First-principles data

GGA-PBEsol run on AgGeSiP₃ in No. 1 finished: electronic density of states near the Fermi level (within about 0.4 eV) = 0.148 states/eV per atom
SCAN run on SnSi₅C₄Ge₂ in No. 156 finished: electronic density of states near the Fermi level (within about 0.4 eV) = 0.129 states/eV per atom
GGA-PBEsol run on MgHg₂ZnS₄ in No. 160 finished: directional harmonic mean hole mass ⟨1/mh*⟩⁻¹ = 0.210 m0, Hill-averaged shear modulus GH = 18.48 GPa, Hill-averaged Young's modulus = 50.45 GPa, C11 = 91.01 GPa, C12 = 48.51 GPa
GGA-PBEsol run on Ba₂P in No. 139, lattice parameters set to Ba₂As values finished: average nearest-neighbor distance = 3.302 Å, mean bond length between the P site and its 9 nearest neighbours = 3.467 Å
PET-OMAD-S (machine-learned potential) run on HfZr₂Pt₃Zn₃ in No. 38 (remark: without LO-TO splitting) finished: highest-frequency Γ mode without LO–TO splitting = 210 cm-1
WC run on AgAuICl in Cm finished: conduction-band effective mass = 0.41 m0
HSE run on HgZn₄S₅ in No. 119 finished: calculated minimum vertical band gap = 2.322 eV, directional harmonic mean hole mass ⟨1/mh*⟩⁻¹ = 0.434 m0, Hill-averaged shear modulus GH = 30.10 GPa, Hill-averaged Young's modulus = 79.19 GPa, C11 = 119.1 GPa, C12 = 34.88 GPa
r²SCAN run on CuAl₃As₂Se₂ in No. 115 finished: ΔHf = -0.69 eV atom⁻¹
PET-OMat-S (machine-learned potential) run on Ga₂AlNAs₂ in No. 119, at a pressure of 10 GPa finished: wavenumber of the lowest-lying optical phonon at the Brillouin zone centre (negative if imaginary) = 59.13 cm-1
r²SCAN run on D1a TiCu₄ finished: lattice parameter along the a axis = 5.803 Å, lattice constant c = 3.658 Å, crystallographic density Dx = 8.145 g cm⁻³, average nearest-neighbor distance = 2.575 Å; vs experiment: a = 5.84, c = 3.62 Å (α, D1a, MoNi4 type)
r²SCAN run on Hf₃W₂ in No. 166 finished: crystallographic density Dx = 15.50 g cm⁻³, average nearest-neighbor distance = 2.754 Å, lattice parameter along the a axis = 4.767 Å, lattice constant c = 14.75 Å, mean bond length between the Hf site and its 14 nearest neighbours = 3.128 Å
GW (G0W0 from PBE) run on Ca₂BiSbO₆ in No. 148 finished: calculated Eg = 3.88 eV
evGW0@r2SCAN run on PbHg₂ZnTe₄ in No. 25 finished: calculated minimum vertical band gap = 1.149 eV
GGA-PBEsol run on Ba3V2O8 in R-3m, at 12 GPa finished: volume = 13.8 Å3/atom; vs experiment: Ba3V2O8 (R-3m) at ambient pressure: volume 15.79 Å³/atom (diffraction)
PET-OMat-S (machine-learned potential) run on Fe₅Pt in No. 65 finished: bulk modulus = 156 GPa
HSE06+D3(BJ) run on Zr₂TiS₂Se₄ in No. 164 finished: calculated Eg = 0.39 eV
DFT-LDA run on HfNb₂Se₆ in No. 162 (remark: without LO-TO splitting) finished: highest-frequency Γ mode without LO–TO splitting = 279 cm-1
GGA-PBEsol run on MgZnSn in P63mc finished: electronic density of states near the Fermi level (within about 0.2 eV) = 0.266 states/eV per atom, Hill-averaged shear modulus GH = 21.89 GPa, Hill-averaged Young's modulus = 58.01 GPa, C11 = 89.94 GPa, C12 = 60.04 GPa, C13 = 27.84 GPa
GGA-PBEsol run on BeCd₃S₂Se₂ in No. 160, under biaxial strain of -0.5% in the (101̄0) plane (remark: doubtful) finished: average electronic part of the relative permittivity = 6.748, orientationally averaged refractive index in the long-wavelength limit = 2.598
optB88-vdW run on magnesium selenide (MgSe) in No. 160 finished: volume = 26.5 Å3/atom
GGA-PBEsol run on Y₄Au₃Li in No. 123, under biaxial strain of -2.4% in the (001) plane finished: wavenumber of the lowest-lying optical phonon at the Brillouin zone centre (negative if imaginary) = 40.41 cm-1
GGA-PBEsol run on Sc2ZrIn in P4/mmm finished: ΔHf = -0.28 eV atom⁻¹
SevenNet-0 (machine-learned potential) run on NaGeO₆I in No. 149 finished: volume = 13.3 Å3/atom
r²SCAN run on BaAu₂Sn₂ in No. 139, [110], [001] shear strain component = +3% finished: electronic density of states near the Fermi level (within about 0.2 eV) = 0.430 states/eV per atom, elastic strain energy = 2.076 meV per atom, shear stress = 0.878 GPa
WC run on Ga2AlN3 in I-4m2, -0.8% uniaxial strain along [110] finished: volume = 11.2 Å3/atom
r²SCAN run on Si5C in P-6m2, -2% uniaxial strain along [1-100] finished: wavenumber of the lowest-lying optical phonon at the Brillouin zone centre (negative if imaginary) = 73.78 cm-1
MACE-MPA-0 (machine-learned potential) run on SrMg₂Sn₂ in No. 139, +1.2% axial strain in the [110] direction finished: wavenumber of the lowest-lying optical phonon at the Brillouin zone centre (negative if imaginary) = 45.94 cm-1
HISS run on CsRbK₂BeAs₂ in No. 160 finished: isotropic aggregate VP = 2.779 km/s, aggregate shear-wave velocity VS = 1.293 km/s, Debye temperature ΘD from the average sound velocity = 128.8 K
MACE-MPA-0 (machine-learned potential) run on Li₂TlAsI₆ in No. 148 finished: volume = 39.6 Å3/atom
r2SCAN+rVV10 run on Fe6SnGe in P4/mmm finished: calculated Eg = 0.00 eV
HSE run on MgCu₂HfTe₄ in No. 121, under biaxial strain of -3% in the (001) plane finished: calculated Eg = 1.54 eV
HSE run on KSr₂Ca₃ in No. 123 (remark: doubtful: it includes the strain energy of another functional's geometry) finished: ΔHf = 0.08 eV atom⁻¹